We ran DFT (PBEsol) on the (100) orthorhombic CsCuCl2Br surface (Cmcm, orthorhombic) (14.5 Å film) and found that its work function is 5.48 eV.

We ran r2SCAN+rVV10 on a 2D sheet of Nb3WTe6S2 and found that its work function is 5.19 eV.

When the (010) orthorhombic Ru2PAs surface (Pmc21, orthorhombic) (6.5 Å film) is calculated with vdW-DF-cx, the work function is 3.98 eV.

We ran rev-vdW-DF2 on a 2D sheet of monoclinic HfZrSe2Te2 (Pm, monoclinic) (2 layers) (remark: doubtful) and found that its work function is 5.04 eV.

When the (311) surface of Au (Fm-3m) (11.1 Å film) is calculated with r2SCAN+D4, the work function is 5.05 eV. When Au (Fm-3m) is measured, the work function is 5.1 eV (photoelectric).

We ran DFT (LDA) on the (11-20) rhombohedral Hf3ZrN4 surface (R-3m, rhombohedral) (6.4 Å film) and found that its work function is 3.23 eV.

When the (110) cubic CaAu2Cd surface (Fm-3m, cubic) (7.3 Å film) is calculated with DFT (PBEsol), the work function is 3.62 eV.

We ran DFT (PBE) on the (001) B27 iron monoboride surface (4.0 Å film) and found that its work function is 4.73 eV. Experiment gives FeB (Pnma) a work function of 3.6 eV.

When the (001) cubic titanium(IV) carbide surface (8.6 Å film) is calculated with DFT (PBEsol), the work function is 4.53 eV. Experimentally, it has a work function of 3.8 eV ((001) face, experiment quoted from Oshima et al.).

When the (11-20) trigonal InAlNSb surface (P3m1, trigonal) (9.7 Å film) is calculated with DFT (PBEsol), the work function is 4.40 eV.

When the (0001) surface of Ru2Ir (P-3m1) (13.2 Å film) is calculated with PW91, the work function is 5.21 eV.

We ran DFT (PBEsol) on the (11-20) trigonal HfWC surface (P3m1, trigonal) (7.7 Å film) and found that its work function is 3.55 eV.